| Crystal | Symmetry | Case | Functional | Volume [Å³/atom] | observed |
|---|---|---|---|---|---|
| cadmium tin oxide (CdSnO2) | No. 129 | at 0.5 GPa | PET-OMat-S+D3(BJ) (machine-learned potential) | 15.8 | - |
| Cd4S3Se | Pmm2 | - | r2SCAN | 26.2 | - |
| C1 Ge1 Si2 | No. 115 | - | r2SCAN | 15.2 | - |
| pyrite-type GeO2 | - | at 6 GPa | PBEsol | 8.5 | GeO2 (P42/mnm) at ambient pressure: volume = 9.21 Å³/atom (diffraction) |
| tetragonal BaO2 | - | - | PBE | 17.0 | volume = 16.33 Å³/atom (diffraction) |
| ordered Ti0.5Hf0.5Ge | No. 187 | - | PBEsol | 17.2 | - |
| ordered YSc0.5In0.5N2 | No. 160 | -4.5% biaxial strain in the (0001) plane | PBE | 12.6 | - |
| ordered Hf0.5Zr0.5O2 | No. 59 | - | PBEsol | 11.0 | - |